FeSi in Pm-3m, Sn substituting for Si, 1 in 16; DFT-r2SCAN; lattice constant a 2.755 Å; mean distance from the doped site to its 8 nearest neighbours 2.464 Å; change in volume per atom 3.072 %
Pd9Cu2Bi in P4/mmm, Ni substituting for Pd (site 2 of 4), 1 in 18; DFT-r2SCAN; lattice constant a 3.978 Å; lattice constant c 11.40 Å; mean distance from the doped site to its 12 nearest neighbours 2.685 Å; change in volume per atom -0.840 %
AgCo2GaF8 in Cmmm, Zn substituting for Ag, 1 in 4; DFT-r2SCAN (remark: not the ground state); lattice constant a 6.693 Å; lattice constant b 6.771 Å; lattice constant c 6.516 Å; mean distance from the doped site to its 6 nearest neighbours 2.054 Å; change in volume per atom -1.559 %
LaTaO4 in Cmc21, Hf substituting for La, 1 in 4; DFT-r2SCAN; lattice constant a 3.837 Å; lattice constant b 14.97 Å; lattice constant c 5.511 Å; mean distance from the doped site to its 9 nearest neighbours 2.522 Å; change in volume per atom -3.669 %
trigonal In$_3$Al$_3$NP$_5$ in P3m1, no. 156, iron replacing aluminum (Fe$_{Al}$) (site 1 of 3), site fraction 1/9; DFT-r2SCAN; lattice constant a 3.913 Å; lattice constant c 19.22 Å; mean distance from the doped site to its 4 nearest neighbours 2.357 Å; change in volume per atom -0.168 %
orthorhombic Si$_4$C in Imm2, no. 44, arsenic replacing silicon (As$_{Si}$) (site 2 of 5), site fraction 1/40; DFT-r2SCAN; lattice constant a 3.529 Å; lattice constant b 17.65 Å; lattice constant c 5.026 Å; mean distance from the doped site to its 2 nearest neighbours 2.007 Å; change in volume per atom 0.412 %
monoclinic AlSn$_5$Ge$_8$Te$_{14}$ in Cm, no. 8, intermediate pair configuration; DFT-PBEsol; lattice constant a 14.71 Å; lattice constant b 8.495 Å; lattice constant c 25.22 Å; shortest distance between the two Al atoms 7.488 Å
tetragonal Mn$_2$IrCo$_2$PtAl$_2$ in P$\bar{4}$m2, no. 115, iron replacing cobalt (Fe$_{Co}$) (site 1 of 2), site fraction 1/8; DFT-PBEsol; lattice constant a 4.150 Å; lattice constant c 5.867 Å; mean distance from the doped site to its 8 nearest neighbours 2.527 Å; change in volume per atom -0.191 %
Hf2Si in I4/mcm, Mg substituting for Si, 1 in 8; DFT-r2SCAN; lattice constant a 6.599 Å; lattice constant c 5.211 Å; mean distance from the doped site to its 10 nearest neighbours 2.832 Å; change in volume per atom 2.050 %
tetragonal VNi$_{14}$Ga in P4/mmm, no. 123, silver replacing nickel (Ag$_{Ni}$) (site 1 of 5), site fraction 1/28; DFT-r2SCAN (remark: doubtful); lattice constant a 4.988 Å; lattice constant c 7.044 Å; mean distance from the doped site to its 12 nearest neighbours 2.551 Å; change in volume per atom 1.822 %
cubic Fe$_7$InN$_2$ in Fm$\bar{3}$m, no. 225; DFT-r2SCAN; lattice constant a 7.696 Å; density 7.776 g/cm³; mean distance to the nearest neighbour 2.084 Å; mean distance from N to its 6 nearest neighbours 1.924 Å
orthorhombic Ba$_2$ZnAl$_2$ in Immm, no. 71; DFT-PBEsol; lattice constant a 4.313 Å; lattice constant b 6.844 Å; lattice constant c 10.29 Å; density 4.308 g/cm³; mean distance to the nearest neighbour 2.931 Å; shortest distance between two atoms 2.543 Å
orthorhombic FeGaGe in Fddd, no. 70, tin replacing germanium (Sn$_{Ge}$), 6.25% Sn doping; DFT-r2SCAN; lattice constant a 4.838 Å; lattice constant b 8.609 Å; lattice constant c 16.64 Å; mean distance from the doped site to its 15 nearest neighbours 2.963 Å; change in volume per atom 1.203 %
Cs2PoI6 in Fm-3m; DFT-r2SCAN; lattice constant a 12.00 Å [experiment: a = 11.79 Å (diffraction)]
tetragonal Sr$_2$Pd$_4$ZnP$_3$ in P$\bar{4}$m2, no. 115, cadmium replacing palladium (Cd$_{Pd}$) (site 1 of 3), site fraction 1/16; DFT-r2SCAN; lattice constant a 4.287 Å; lattice constant c 10.04 Å; mean distance from the doped site to its 4 nearest neighbours 2.641 Å; change in volume per atom 1.123 %
FeBi2 in I4/mcm; DFT-PBEsol; lattice constant a 6.886 Å; lattice constant c 5.612 Å